hexagonal In₂ScGaO₆ [P6̄m2, hexagonal] by DFT-r2SCAN -> C33 277.1 GPa, C44 82.25 GPa, ν_VRH 0.327, polycrystalline longitudinal sound velocity 6.800 km/s, aggregate shear-wave velocity VS 3.452 km/s, Debye temperature ΘD from the average sound velocity 500.9 K
Au2GeP2 [Cmcm], on the lattice of Au2PbP2 by DFT-PBE (remark: doubtful) -> density of states within about 0.2 eV of the Fermi energy 0.319 states/eV per atom
cubic NiCu₂Al [F4̄3m, cubic], P = 3 GPa by EAM (force field) (remark: without LO-TO splitting) -> highest-frequency Γ mode without LO–TO splitting 293 cm-1
BAlN2 [P-6m2] by DFT-r2SCAN -> formation enthalpy -0.55 eV per atom
Hf₃SSe₅, 2D form by revTPSS -> valence band maximum below the vacuum level 5.55 eV
In2AlAsSb2 [P3m1], +3% biaxial strain in the (0001) plane by DFT-PBEsol -> lowest optical phonon frequency at Γ (imaginary shown as negative) 35.99 cm-1
monoclinic Gd₂CoSi₂ [C2/m, monoclinic] by PBE+U -> volume 19.5 Å3/atom [measured: volume = 19.35 Å³/atom (diffraction)]
orthorhombic Co₄NiSi₁₀ [Immm, orthorhombic], +0.8% equibiaxial strain in (001) by MACE-MPA-0 (machine-learned potential) -> volume 13.2 Å3/atom